DFT results

## Ga4SeS3, 2D slab, -1.6% uniaxial strain in its plane, at right angles to a shortest lattice vector
r²SCAN results
energy relative to the unstrained cell: 2.115 meV/atom
uniaxial stress, positive in tension: -1.379 N/m

## AlBP2 (space group P3m1)
HSE06@PBE results
computed band gap: 1.09 eV

## BaCaTi2O6 (space group Imm2), -1% biaxial strain in the (001) plane
LDA results
computed band gap: 2.28 eV

## Cd2SSe (space group Cm)
Stillinger-Weber (force field) results
energy relative to the Cm order with 44% unlike pairs: 0.696 meV/atom

## HgTe (space group F-43m), -0.8% uniaxial strain along [110]
Stillinger-Weber (force field) results
energy relative to the unstrained cell: 0.276 meV/atom
uniaxial stress, positive in tension: -0.324 GPa

## Li2AuSn (space group F-43m)
r²SCAN results
volume: 17.0 Å³ per atom
experiment: volume 16.68 Å³/atom (diffraction)

## rock-salt ScN (space group Fm-3m)
GW (G0W0@PBE) results
computed band gap: 0.73 eV
experiment: band gap 0.9 eV

## GeSiCSn (space group P3m1), -2% biaxial strain in the (0001) plane
GGA-PBEsol results
volume: 17.7 Å³ per atom

## CuZr2 (space group C2/m), -1.2% biaxial strain in the (010) plane
EAM (force field) results
energy relative to the unstrained cell: 2.654 meV/atom
mean in-plane stress, positive in tension: -1.156 GPa

## Ir2NiRhAl8 (space group C222)
GGA-PBEsol results
volume: 15.4 Å³ per atom

## Pd2GeSi (space group Pmn21), +2% uniaxial strain along [010]
GGA-PBE results
volume: 15.9 Å³ per atom

## YNbO4 (space group Cmmm)
SevenNet-l3i5 (machine-learned potential) results
volume: 13.8 Å³ per atom
experiment: YNbO4 (C2/c): volume 12.36 Å³/atom (diffraction)

## ScBN2 (space group P4/mmm), at 6 GPa
GGA-PBEsol results
volume: 8.9 Å³ per atom

## rock-salt HfN (space group Fm-3m)
LDA results
density of states within about 0.2 eV of the Fermi level: 0.288 states/eV per atom
mean Fermi velocity: 11.45 10⁵ m/s
shear modulus (Hill average): 176.6 GPa
Young's modulus (Hill average): 444.2 GPa
elastic constant C11: 688.0 GPa
elastic constant C12: 114.6 GPa
experiment: shear modulus 174 GPa (rock salt), Young's modulus 464 GPa (NaCl type), C11 679 GPa (rock salt), C12 119 GPa (rock salt)

## BaMn2Zn3 (space group Cmcm)
GGA-PBE results
computed gap between filled and empty bands at the mesh's k-points, which can be wider than the band gap (0 if under 0.1 eV): 0.00 eV

## Ge2SnN4 (space group Pm)
GGA-PBE results
remark: doubtful
hole mass (harmonic mean over directions): 1.902 m_e

## AuGa2 (space group Fm-3m)
GGA-PBE results
computed band gap: 0.00 eV
experiment: band gap 0 eV (CaF2 type, a metal, no gap)

## alpha-cristobalite SiO2
BKS (force field) results
elastic constant C44: 71.51 GPa
experiment: C44 67.2 GPa (Brillouin scattering)

## LiAlS2 (space group R3m)
GGA-PBE results
electron effective mass: 0.28 electron masses

## CaMgSi (space group Pnma), +2.4% uniaxial strain along [001], other dimensions held
HSE results
remark: doubtful: the step to a band edge, which was taken from another method's bands, may not hold here
computed smallest direct gap: 0.440 eV
experiment: unstrained CaMgSi (Pnma): band gap 0.26 eV (photoemission)

## Ru3CoAl6 (space group P3m1)
r²SCAN results
density of states within about 0.2 eV of the Fermi level: 0.482 states/eV per atom

## TeCr3O8 (space group Pm)
HSE results
magnetic moment: 0.50 μB per atom

## GaBiO4 (space group P3121), -3% biaxial strain in the (0001) plane
HSE06@PBE results
computed band gap: 2.26 eV

## HfNbTi2Si4 (space group Pmmm), at 5 GPa
r²SCAN results
longest distance from Si to its first shell of neighbours: 2.955 Å
change in volume: -3.593 %